compound & symmetry & case & expt. & functional & remark & result \\
\hline
Sc3AlN2 & P63/mmc & - & - & phonons alone in r2SCAN, at 300 K & - & conduction-electron mean free path at 300 K calculated with r2SCAN plus any correction for spin-orbit interaction 6.3 nm; r2SCAN electron-phonon resistivity at 300 K, SOC-corrected where applicable 30.07 μΩ·cm \\
orthorhombic GeS & - & - & volume = 20.48 Å³/atom (diffraction) & rev-vdW-DF2 & - & V/N 21 Å³ per atom \\
Ba2Nb5O9 & P4/mmm & - & - & DFT (r2SCAN) & - & r2SCAN λ⟨ω²⟩ with spin-orbit correction where applied 363 meV²; logarithmic average phonon frequency ω_log 33.3 meV \\
IrZn & P-6m2 & - & - & Ziman's formula (on r2SCAN's electron-phonon coupling, with PBEsol's spin-orbit correction) & - & relative increase in electron-phonon resistivity with temperature at 300 K in r²SCAN (spin-orbit correction included, if any) 0.351 % per K \\
Ti2GeO6 & P-31m & - & - & HSE06 with independent particles, at long wavelengths & - & long-wavelength birefringence in the independent-particle approximation with HSE06 bands 0.149; long-wavelength refractive index (HSE06-IPA) 2.26 \\
pyrite IrO2 & - & - & - & DFT (r2SCAN) & - & net magnetization 0.2 Bohr magnetons per atom \\
Ca2MnSbO6 & P21/m & - & - & r2SCAN+U & - & net magnetization 0.0 Bohr magnetons per atom \\
T2-MgAl2C2 & P-3m1 & - & - & DD-r2SCANH & - & DD-r2SCANH minimum direct gap minus fundamental gap 1.34 eV \\
WO3 & P21/c & - & - & r2SCAN+rVV10 & - & maximum M2 (longitudinal acoustic mode) 100.91 10⁻¹⁵ s³/kg; highest value of the Brillouin figure n⁷p²/(ρv) 1780 10⁻⁹ m² s/kg; orientation-averaged dn/dp 18.27 10⁻³ per GPa; largest stress-optical coefficient 48.84 per TPa \\
RuAs12O20 & I23 & - & - & DFT (r2SCAN) & - & energy separation to the next conduction band at the CBM 0.19 eV; closest approach in energy of the top valence band to the next lower band around the VBM 0.00 eV; hole effective mass in the lightest direction 3.50 m₀; mh* along the heaviest direction 3.50 m₀; absolute VBM offset between spin channels 0.00 eV; energy separation between the highest and second-highest valence bands at the VBM k-point 0.00 eV \\
LaCuSb2 & P4/nmm & - & - & DFT (PBEsol) & - & logarithmic average phonon frequency ω_log 9.2 meV; defect-free London length λL 49 nm; coherence length ξ of the defect-free superconductor 3219 nm; λ × mean-squared phonon energy 59 meV² \\
BaCdS2 & Pnma & - & - & DFT (r2SCAN) & - & ρ 4.77 g cm⁻³; E_compound − E_competing phases 17 meV atom⁻¹; atomization energy per atom 3.87 eV atom⁻¹ \\
CsHgBr3 & P3121 & - & CsHgBr3 (P32): volume = 37.04 Å³/atom (296 K, diffraction) & r2SCAN+rVV10 & - & V/N 36 Å³ per atom \\
double perovskite Ba2CaTeO6 & - & gap: own & - & MPB, on r2SCAN & - & shortest wavelength with anomalous dispersion in a waveguide 619 nm \\
ZrNbRh6 & P63/mmc & (20-21) facet & - & DFT (r2SCAN) & - & surface energy γ 2.5 J/m² \\
FeCo2 & P4/mmm & - & - & DFT (r2SCAN) & - & largest atom-resolved magnetic moment 3.02 μB; Js 2.29 T; unsigned degree of spin polarisation at EF 63 %; energy gain of the FM state over the most stable alternative spin configuration 278 meV per magnetic atom \\
Cu2Al & P63/mmc & (0001) facet & - & DFT (r2SCAN) & perhaps lowered by a distortion & surface energy γ 1.6 J/m² \\
Ta6W5Ru & Immm & - & - & r2SCAN+rVV10 & - & modulus of rigidity (G) 106 GPa; modulus of elasticity 280 GPa \\
V2Ru2Ge & I4/mmm & - & - & DFT (r2SCAN) & - & modulus of rigidity (G) 95 GPa; modulus of elasticity 252 GPa \\
MgBeSi2P4 & I-4 & - & - & r2SCAN+rVV10 & - & a-axis lattice thermal conductivity at 300 K (r2SCAN, phonon BTE) 36.31 W m⁻¹ K⁻¹; κ_lat,b (300 K, BTE, r2SCAN) 36.31 W m⁻¹ K⁻¹; κph ∥ c (300 K, BTE, r2SCAN) 36.78 W m⁻¹ K⁻¹; Λ at κ_cum/κL = 0.5 (r2SCAN phonon BTE, 300 K) 208.4 nm; average lattice thermal conductivity κL at 300 K without isotope scattering (Boltzmann transport equation, r2SCAN) 37.49 W m⁻¹ K⁻¹; τ_4ph⁻¹/τ_tot⁻¹ for heat-carrying modes (r2SCAN-BTE, T = 300 K) 6.2 % \\
PbHfS3 & Pnma & temperature: 300, carriers: electrons, doping: 19 & - & r2SCAN's bands with HSE06+D3's correction to the gap (with spin-orbit coupling) & - & calculated fundamental gap including spin–orbit effects 1.68 eV \\
ThZrSb & I4/mmm & - & - & r2SCAN+rVV10 & - & ΔEf -0.8 eV atom⁻¹ \\
fergusonite LuNbO4 & C2/c & - & - & DFT (r2SCAN) & - & modulus of rigidity (G) 65 GPa; modulus of elasticity 172 GPa \\
Ho3Al4 & Immm & - & - & DFT (r2SCAN) & 4f moments left out; the magnetic order is undecided & largest atom-resolved magnetic moment 0.17 μB; Js 0.07 T; unsigned degree of spin polarisation at EF 23 %; energy gain of the FM state over the most stable alternative spin configuration 2 meV per magnetic atom \\